Calculated properties

Compound & Symmetry & Case & Theory & Remark & Theoretical lowest direct band-gap energy E$_{dir}$ [eV] & measured \\
\hline
tin monoxide & Pmn2$_{1}$ & 2D sheet, layer count 3 & PBEsol+D3 & - & 2.112 & bulk SnO (P4/nmm): smallest direct gap = 2.27 eV \\
AuBr & P42/ncm & sheet, 1 layer & HSE06 hybrid DFT & - & 2.987 & - \\
(1 0 0) ordered Sn$_{0.5}$Si$_{0.5}$O$_{2}$ surface & I$\bar{4}$ & 5.3-Å-thick slab & HSE06@PBE & - & 4.403 & - \\
GeAsSe & Pnna & 2D sheet, layer count 2 & HSE06 hybrid DFT & - & 2.554 & - \\
In$_{2}$O$_{2}$ClBr & Pmm2 & 2D sheet, layer count 2 & HSE06@PBE & - & 3.231 & - \\
(0 1 0) tantalum pentoxide surface & Cmmm & 19.5-Å-thick slab & GLLB-SC & - & 3.770 & bulk Ta2O5 (Amm2): band gap = 4.0 eV (powder, diffuse reflectance) \\
(3 1 1) strontium hexaboride surface & Pm$\bar{3}$m & 5.0-Å-thick slab & HSE06 hybrid DFT & - & 0.609 & bulk SrB6 (cubic hexaboride, Pm-3m): band gap = 1.15 eV (single crystal, ARPES) \\
cesium hexafluorobismuthate & - & thin film exposing the (11$\bar{2}$0) face, approx. thickness 8 Å, H instead of the outermost F & HSE06@PBE & - & 5.524 & - \\
rutile HfO2 & P42/mnm & (100) surface, 12.1 Å film & SCAN & - & 4.380 & bulk HfO2 (phase not stated): smallest direct gap = 5.9 eV \\
(11$\bar{2}$0) MgZn$_{2}$O$_{3}$ surface & P3m1 & 8.2-Å-thick slab & HSEsol & - & 3.247 & MgZn2O3 (alloy, P63mc): band gap = 3.99 eV (film, optical transmission) \\
Sb$_{4}$SSe$_{2}$Te$_{3}$ & Cm & - & HSEsol & doubtful: the step to a band edge, which was taken from another method's bands, may not hold here & 0.305 & - \\
(11$\bar{2}$0) InGaAsBi surface & R3m & 6.6-Å-thick slab & r2SCAN meta-GGA & - & 0.512 & - \\
(1 0 0) MgCd$_{2}$Zn$_{3}$O$_{6}$ surface & C2 & 15.2-Å-thick slab & HSE06 hybrid DFT & - & 2.219 & - \\
ZrSnS$_{4}$ & P2/m & 2D sheet, 1 ML & DFT-LDA & - & 0.735 & - \\
(10$\bar{1}$0) wurtzite zinc telluride surface & P6$_{3}$mc & 7.5-Å-thick slab & PBE0@PBE & - & 3.256 & ZnTe (P63mc): band gap = 2.3 eV (nanostructure, micro-photoluminescence of single nanowires at room temperature) \\
CuPt-ordered Ga2PAs & R3m & (11-20) surface, 6.0 Å film & PBE+D3 & - & 0.662 & GaP0.5As0.5 (alloy, F-43m): smallest direct gap = 2.04 eV (polycrystal, 1e+17 carriers per cm³, 300 K, electroreflectance) \\
monoclinic In$_{6}$SSe$_{4}$Te & Cm & 2D form, 2 layers thick & r2SCAN+D4 & - & 1.524 & - \\
3R-MoSe2 & R3m & sheet, 4 layers & DFT (PBE) & - & 1.338 & bulk MoSe2 (P63/mmc): smallest direct gap = 1.54 eV (spectroscopic ellipsometry) \\
(10$\bar{1}$0) wurtzite aluminum nitride surface & - & 10.8-Å-thick slab & HSE06+D3(BJ)-ATM & - & 3.970 & bulk AlN (wurtzite, P63mc): band gap = 6.2 eV (298 K) \\
(0 0 1) cubic zirconium oxysulfide surface & - & 11.5-Å-thick slab & HSE06@PBE & - & 3.237 & - \\
MgZn$_{2}$S$_{2}$Se & P3m1 & - & GLLB-SC & - & 3.253 & - \\
SnPt$_{2}$S$_{6}$ & P$\bar{3}$1m & 2D sheet, 1 ML & PBE+D3(BJ) & - & 2.014 & - \\
(10$\bar{1}$0) 6H-zinc sulfide surface & P6$_{3}$mc & 4.4-Å-thick slab & PBE0@PBE & - & 2.513 & bulk ZnS (6H, P63mc): band gap = 3.84 eV \\
Hf$_{2}$Sn$_{2}$S$_{3}$Se$_{5}$ & Cm & 2D sheet, 1 ML & PBE+D3(BJ) & - & 1.249 & - \\